| Compound | Symmetry | System | experimental value | Functional | Remark | Result |
|---|---|---|---|---|---|---|
| monoclinic PbMgAsO<sub>4</sub>F | C2/c, #15 | - | - | HSE06 | - | average of the 7 shortest interatomic distances from the Pb site 2.614 angstrom |
| CuAgHgSnTe4 | I-4 | +2.25% biaxial strain in the (001) plane | - | PBEsol | - | volume per atom 31.9 Å3/atom |
| trigonal Mg<sub>2</sub>TiS<sub>4</sub> | P-3m1, #164 | - | - | r2SCAN | - | bulk modulus B<sub>0</sub> 57 GPa |
| trigonal Pt<sub>3</sub>Co<sub>5</sub>Pd<sub>2</sub> | P3m1, #156 | - | - | PET-OMat-S (machine-learned potential) | - | volume per atom 13.5 Å3/atom |
| trigonal Ni<sub>2</sub>Pd<sub>4</sub>Cu<sub>3</sub>Sn<sub>3</sub> | P3m1, #156 | at the lattice parameters of Ni<sub>2</sub>Ag<sub>4</sub>Cu<sub>3</sub>Sn<sub>3</sub> | - | LDA | - | density of states N(E) averaged over approximately E<sub>F</sub> ± 0.4 eV 0.585 states/eV per atom |
| trigonal RaSb<sub>2</sub>O<sub>6</sub> | P-31m, #162 | +3% biaxial strain parallel to (0001), zero out-of-plane strain | - | HSE06 | - | calculated smallest direct gap 3.998 eV; E(ε) − E(0) 26.41 meV/atom; average in-plane stress (tensile positive) 8.663 GPa |
| stannite Cu<sub>2</sub>HgSnSe<sub>4</sub> | - | +1% equibiaxial strain in (001) | unstrained Cu2HgSnSe4 (tetragonal, I-42m): band gap = 0.17 eV | HSE06 | - | calculated VBM–CBM gap 0.26 eV |
| tetragonal PbMoO<sub>4</sub> | I4<sub>1</sub>/a, #88 | at 16 GPa | - | TASK | - | direction-averaged hole mass m<sub>h</sub> (harmonic mean) 1.004 mₑ |
| tetragonal FeCoPd<sub>6</sub> | P4/mmm, #123 | -0.75% equibiaxial strain in (001) | - | HSE03 | - | density of states N(E) averaged over approximately E<sub>F</sub> ± 0.2 eV 0.490 states/eV per atom; DOS spin polarization near E<sub>F</sub> -55.40 %; highest spin magnetic moment among all atomic sites 3.792 μB |
| MgAg2SiS2TeSe | Cc | - | - | WC | - | direction-averaged hole mass m<sub>h</sub> (harmonic mean) 0.599 mₑ |
| hexagonal MgIn<sub>2</sub>S<sub>4</sub> | P6<sub>3</sub>mc, #186 | - | - | LDA | - | calculated VBM–CBM gap 0.50 eV |
| monoclinic AuCoS<sub>2</sub> | C2/c, #15 | - | - | MACE-MPA-0 (machine-learned potential) | - | E<sub>form</sub> -0.26 eV per atom |
| tetragonal Ni<sub>4</sub>Ag<sub>3</sub> | I4/mmm, #139 | - | - | HSE06 | - | net magnetization 0.41 Bohr magnetons per atom |
| rhombohedral MgMnCo<sub>2</sub> | R-3m, #166 | - | - | HSE06 | - | calculated VBM–CBM gap 0.00 eV |
| Nb3Ru5Ir4 | Pmmm | - | - | PBEsol | without LO-TO splitting | highest optical phonon frequency at Γ 229 1/cm |
| tetragonal Ni<sub>9</sub>AuSn<sub>2</sub> | P4/mmm, #123 | at the lattice parameters of Ni<sub>9</sub>InSn<sub>2</sub> | - | PBEsol | - | ⟨d<sub>NN</sub>⟩ 2.593 angstrom; average of the 12 shortest interatomic distances from the Au site 2.592 angstrom |
| monoclinic BiTaO<sub>4</sub> | P2/c, #13 | - | - | r2SCAN+rVV10 | - | m<sub>e</sub>* 1.60 mₑ |
| orthorhombic LuCo | Cmcm, #63 | - | - | PBEsol | - | calculated VBM–CBM gap 0.00 eV |
| Hf5Ga2C3 | R-3m | - | - | MACE-MPA-0 (machine-learned potential) | - | E<sub>form</sub> -0.84 eV per atom |
| TiW3S7Te | P3m1 | - | - | optB86b-vdW | - | volume per atom 19.0 Å3/atom |
| tetragonal Fe<sub>4</sub>Co<sub>2</sub>PdNi | P4mm, #99 | - | - | PBEsol | - | density of states N(E) averaged over approximately E<sub>F</sub> ± 0.2 eV 0.948 states/eV per atom; DOS spin polarization near E<sub>F</sub> -68.23 %; highest spin magnetic moment among all atomic sites 2.823 μB |
| orthorhombic AlBN<sub>2</sub> | Pmm2, #25 | at 8 GPa | - | r2SCAN+rVV10 | - | unit-cell parameter a 2.725 angstrom; unit-cell parameter b 5.539 angstrom; c-axis length 4.978 angstrom; ρ 2.909 g/cm^3; ⟨d<sub>NN</sub>⟩ 1.525 angstrom; shortest center-to-vertex distance in the Al coordination polyhedron 1.714 angstrom |
| trigonal Cd<sub>2</sub>Mg<sub>6</sub>S<sub>5</sub>Te<sub>3</sub> | P3m1, #156 | - | - | r2SCAN | - | m<sub>e</sub>* 0.29 mₑ |
| TaS<sub>2</sub> | - | atomically thin sheet, +2.4% in-plane uniaxial strain perpendicular to the shortest lattice vector | - | rSCAN | - | E<sub>vac</sub> − E<sub>F</sub> 6.16 eV |
| cubic NaCaHfNbO<sub>6</sub> | F-43m, #216 | at the lattice parameters of NaSrHfNbO<sub>6</sub> | - | HSE06@PBE | - | calculated VBM–CBM gap 4.41 eV |
| K2NiF4-type Ca<sub>2</sub>SiO<sub>4</sub> | I4/mmm, #139 | at 8 GPa | Ca2SiO4 (P21/c) at ambient pressure: volume = 12.37 Å³/atom (diffraction) | rMS-RPBEl | - | volume per atom 10.5 Å3/atom |
| monoclinic Hf<sub>3</sub>VN | C2/m, #12 | - | - | PET-OMAD-S (machine-learned potential) | - | volume per atom 16.5 Å3/atom |
| BaScTe2F | P4/mmm | - | - | WC | - | G<sub>H</sub> 34.10 GPa; Young's modulus (Voigt–Reuss–Hill average) 85.13 GPa; elastic modulus C<sub>11</sub> 113.6 GPa; elastic modulus C<sub>12</sub> 31.63 GPa; elastic modulus C<sub>13</sub> 21.17 GPa; elastic modulus C<sub>33</sub> 132.3 GPa |
| GaGeBi2 | Fm-3m | - | - | LDA | doubtful | density of states N(E) averaged over approximately E<sub>F</sub> ± 0.2 eV 0.600 states/eV per atom; mean Fermi velocity ⟨v<sub>F</sub>⟩ 9.826 10⁵ m/s |
| tetragonal HfNb<sub>2</sub>N | P4/nmm, #129 | - | - | r2SCAN-L | - | volume per atom 15.1 Å3/atom |
| SrIr2SiGe | I4mm | - | - | TM | - | volume per atom 17.9 Å3/atom |
| CuP2MoSe6 | C2 | - | - | r2SCAN+rVV10 | - | average of the 6 shortest interatomic distances from the Mo site 2.636 angstrom |